NaY(CO3)F2 (Pnma): theory against experiment

Volume. Calculations give 12.56 Å³/atom with r²SCAN. Experiment gives 12.57 Å³/atom (diffraction).